First-principles data

## CuPtSi (space group #62)
r2SCAN meta-GGA results
average volume per atom: 14.3 Å3/atom

## CsMnN2 (space group Fd-3m)
r2SCAN meta-GGA results
average volume per atom: 16.3 Å3/atom

## Ba3WO6 (space group R-3)
r2SCAN meta-GGA results
average volume per atom: 17.0 Å3/atom

## BiCdClO2 (space group #107)
r2SCAN+rVV10 results
average volume per atom: 17.6 Å3/atom
measured: BiCdClO2 (P21/m): volume = 18.65 Å³/atom (293 K, diffraction)

## CsRhSn4 (space group #140)
r2SCAN meta-GGA results
average volume per atom: 32.2 Å3/atom

## BHO2 (space group #36)
r2SCAN+rVV10 results
average volume per atom: 6.2 Å3/atom
measured: BHO2 (P21/c): volume = 8.79 Å³/atom (183 K, diffraction)

## In4TbTe5 (space group #156)
r2SCAN+rVV10 results
average volume per atom: 33.4 Å3/atom

## F4Li3O2P (space group #121)
HSE06 hybrid DFT results
average volume per atom: 12.4 Å3/atom